Na6 O8 Sn1 W1 (space group #3), neutral Na-site vacancy (VNa) (site 2 of 6), 32-atom cell / PBEsol / theoretical widest gap near the Fermi level: 2.873 eV / theoretical gap between filled and empty levels: 0.000 eV
Al1 C1 Cr1 Ta1 (space group #164), Ta-site Ti (TiTa), 25% Ti / LDA (VWN) (remark: doubtful: the average over energy may be far from the value at the Fermi level itself, and can even change the other way) / density of states within about 0.4 eV of the Fermi level: 0.580 states/eV per atom
Cd2 O4 Sn1, thin film exposing the (010) face, about 10 Å thick, with Ge for the outermost Cd / HSE06 / theoretical smallest direct gap: 3.261 eV
Al4 As2 P1 Sb1 (space group #160), neutral As-site vacancy (VAs) (site 2 of 2), 32-atom cell / PBE / theoretical gap between filled and empty levels: 0.000 eV
B2 KCl (space group #221), (1 1 0) slab, 16.3 Å film / MS2 / ionization potential: 5.8 eV [experiment: KCl (Fm-3m): ionisation energy = 8.6 eV (slow-electron absorption)]
Ni1 Pt1 Si2 (space group #31), (1 0 0) slab, 7.0 Å film / PBEsol / work function: 4.9 eV
Ge1 Mg3 N3 P3 Si2 (space group #157) / r2SCAN (remark: doubtful) / mean electron effective mass: 0.47 electron masses
B2 ScRh, neutral Rh-site vacancy (VRh), 32-atom cell, Rh-rich / r2SCAN / formation energy: 2.5 eV
tetragonal SiS2, (1 1 0) slab, 8.0 Å film / HSE06@PBE / theoretical band gap: 3.5 eV
ordered AlP0.5As0.5 (space group #160), under -1.2% of biaxial strain in the (0001) plane ({111} on the underlying cubic axes) / PBEsol / lattice constant a: 3.894 Å / lattice constant c: 19.45 Å
Lu1 N4 Y3 (space group #221) / MS2 (remark: doubtful: it includes the strain energy of another functional's geometry) / energy of mixing from YN and LuN in the Fm-3m structure: 16.42 meV/atom
S2 Se2 V1 Zr1 (space group #6) / PBE+D3(BJ) / lattice constant a: 5.772 Å / lattice constant b: 3.475 Å / lattice constant c: 6.033 Å / density: 4.998 g/cm³ / mean distance to the nearest neighbour: 2.456 Å / β of the conventional cell: 90.05 °